Benchmark for C12H10O2 (P-1)

Volume: calculated: r2SCAN+rVV10 8.55 Å³/atom | lab: 9.16 Å³/atom (298 K, diffraction); 9.57 Å³/atom (100 K, diffraction)